| Compound | Space group | System | Theory | Remark | Result | experimental value |
|---|---|---|---|---|---|---|
| PtSn2VSe8 | P3m1 | -1.6% uniaxial strain along [0001] | HSEsol | - | maximum local spin moment 1.592 Bohr magnetons | - |
| Sr3Fe3Si2SbO14 | P321 | spins up-up-down | LDA+U | - | maximum local spin moment 3.683 Bohr magnetons; energy difference E − E(ferromagnetic start) -27.77 meV per Fe atom | Sr3Fe3Si2SbO14 (P321): ordered moment 4.31 μB (for Fe, 1.8 K, neutron powder diffraction) |
| H4Pb2CuO4I2 | P4mm | - | PBEsol | - | maximum local spin moment 0.585 Bohr magnetons; median energy of optical excitations 5.447 eV | - |
| Al3CrHg2O8 | R-3m | - | PBEsol+SOC | - | maximum local spin moment 2.840 Bohr magnetons; largest orbital moment magnitude on any atom 0.026 Bohr magnetons | - |
| VNiO4 | Imma | -2.4% biaxial strain in the (001) plane | HSE06 | - | maximum local spin moment 0.895 Bohr magnetons | - |
| Ni3Pt2Mo3Mn2 | P4/mmm | +2% biaxial strain in the (110) plane, other dimensions held | PBEsol | doubtful: a reported test of magnetic order or of stability may not show what is said of it | maximum local spin moment 3.481 Bohr magnetons | - |
| ErCsS2 | P63/mmc | - | TASK | not the ground state | maximum local spin moment 2.867 Bohr magnetons | - |
| Cu3RuCa2O6 | C2/m | - | HSE06 | - | maximum local spin moment 2.191 Bohr magnetons | - |
| ReMo4S9Te | Cm | -1.6% biaxial strain in the (001) plane | HSE03 | - | maximum local spin moment 0.546 Bohr magnetons | - |
| Co2SbAsO6 | Cmcm | - | PBE+U | - | maximum local spin moment 2.720 Bohr magnetons | - |
| AlPbMn2 | P4/mmm | - | PBEsol+SOC | doubtful: the cells may differ in a second way, such as a distortion that only some of them made, so their differences needn't come from the stated change | maximum local spin moment 2.938 Bohr magnetons | - |
| In3MnSr | Pm-3m | - | HLE16 | - | maximum local spin moment 3.702 Bohr magnetons | - |
| RuLaBa2O6 | R-3 | +1.6% uniaxial strain along [1-100] | PBEsol | - | maximum local spin moment 1.498 Bohr magnetons; strain energy per atom 0.755 meV per atom; σ_uniaxial (tensile > 0) 1.466 GPa | unstrained RuLaBa2O6 (P-1): ordered moment 1.96 μB (powder, for Ru, neutron diffraction) |
| AlZn7Eu2 | P-4m2 | -1% uniaxial strain along [110] | HSE06 | - | maximum local spin moment 6.994 Bohr magnetons; strain energy per atom 0.346 meV per atom; σ_uniaxial (tensile > 0) -0.482 GPa | - |
| rubidium manganese trichloride (RbMnCl3) | P4/mbm | spins 120° spiral | LDA+U | - | maximum local spin moment 4.560 Bohr magnetons; energy relative to the ferromagnetically initialized state -17.00 meV per Mn atom | RbMnCl3 (phase not stated): ordered moment 4.2 μB (for Mn, 4.2 K, from (102) magnetic line, neutron diffraction) |
| C4H10Br2CuN10 | P-1 | - | rVV10 | - | maximum local spin moment 0.503 Bohr magnetons | - |